DFT results

MgCu2 (Fd-3m) was studied in r2SCAN, where its enthalpy of formation equals -0.13 eV/atom. In the lab, it shows a formation enthalpy of -0.1316 eV/atom (calorimetry). Within revTPSS, orthorhombic IrSi is found to have an atomic volume of 13.9 Å³/atom. When it is measured, the volume is 13.99 Å³/atom (diffraction). Within OFR2, 1T-VSe₂ is found to have a length of lattice vector a of 3.338 angstrom and a c lattice constant of 6.131 angstrom. Measurements on it find a = 3.35, c = 6.1 Å (1T). Within r²SCAN+rVV10, alpha-TeO₂ (P4₁2₁2, No. 92) is found to have a length of lattice vector a of 4.787 angstrom and a c lattice constant of 7.630 angstrom. Experiment gives it a = 4.81, c = 7.613 Å (paratellurite, tetragonal). Within r²SCAN+rVV10, Bi₄Pd₃Ce₃ (I4̄3d, No. 220) is found to have an enthalpy of formation of -0.89 eV/atom. Within HSE06, corrected for spin-orbit coupling, orthoferrite FeYbO₃ (Pnma, No. 62) is found to have an enthalpy of formation of -2.60 eV/atom. Within PBE, olivine Cd₂GeO₄ is found to have a length of lattice vector a of 11.386 angstrom, a b-axis length of 6.676 angstrom and a c lattice constant of 5.278 angstrom. In experiments on it, a = 11.12, b = 6.57, c = 5.19 Å (diffraction, on the paper's own axes). Within optB88-vdW, L10 PtFe is found to have an enthalpy of formation of -0.22 eV/atom. As measured, it has a formation enthalpy of -45.9 kJ/mol (give or take 0.02). MnPd (Pm-3m) was studied in RPBE, where its spin contribution to the Mn magnetic moment equals 3.91 Bohr magnetons. Experimentally, MnPd (P4/mmm) has an ordered moment of 4.4 μB (for Mn, neutron diffraction). A15 IrCr₃ was studied in r²SCAN+rVV10 (remark: in its own antiferromagnetic order), where its net magnetic moment μ equals 0.00 Bohr magnetons per atom. TlAgTe2 (I-4m2) was studied in HSE06+D3, where its atomic volume equals 27.2 Å³/atom. As measured, TlAgTe2 (I-4m2) has a volume of 29.23 Å³/atom (diffraction). Within revPBE, D022 TaPd3 (I4/mmm) is found to have a net magnetic moment μ of 0.00 Bohr magnetons per atom. Within vdW-DF-cx, scheelite-type CaMoO4 (I41/a) is found to have an atomic volume of 12.8 Å³/atom. Experiment gives CaMoO4 (I41/a) a volume of 12.98 Å³/atom (diffraction). Within r²SCAN+D3, monoclinic CrS (remark: D3 may have made this false) is found to have a length of lattice vector a of 3.745 angstrom, a b-axis length of 5.857 angstrom, a c lattice constant of 6.006 angstrom and a lattice angle β of 99.75 °. Lu₇CsSe₁₁ (Cmce, No. 64) was studied in PBEsol, where its calculated smallest valence-to-conduction band separation at the same k-point equals 1.41 eV. Within HSEsol, rutile CrO₂ is found to have a calculated energy band gap of 0.00 eV. Within r²SCAN+D4, half-Heusler BiPdEr is found to have a bulk modulus K of 93 GPa. Within LDA, monoclinic CsH₂PO₄ (P2₁/m, No. 11) is found to have a single-crystal elastic constant C33 of 44.3 GPa, a single-crystal elastic constant C44 of 10.4 GPa and a single-crystal elastic constant C66 of 9.7 GPa. Ga₅Dy₃O₁₂ (Ia3̄d, No. 230) was studied in PBE+D3, where its length of lattice vector a equals 12.331 angstrom. As measured, it has a = 12.307 Å (garnet, 298 K). Within r2SCAN, CsSbSe2 (P21/c) is found to have an atomic volume of 36.9 Å³/atom. As measured, it has a volume of 35.65 Å³/atom (diffraction). C14 Laves phase Fe₂Nb was studied in vdW-DF-cx, where its spin contribution to the Nb magnetic moment equals 0.10 Bohr magnetons and its spin contribution to the Fe magnetic moment equals 1.04 Bohr magnetons. Within r²SCAN, corrected for spin-orbit coupling, VAu2 (Cmcm) is found to have an enthalpy of formation of -0.19 eV/atom. Within r²SCAN+D4, Ni₁₂Yb₂P₇ (P6̄, No. 174) is found to have a spin contribution to the Ni magnetic moment of 0.00 Bohr magnetons. Within revTPSS, W₂ZrO₈ (P2₁3, No. 198) is found to have a bulk modulus K of 94 GPa. When W2ZrO8 (P213) is measured, the bulk modulus is 74.5 GPa (alpha, cubic, 300 K, resonant ultrasound).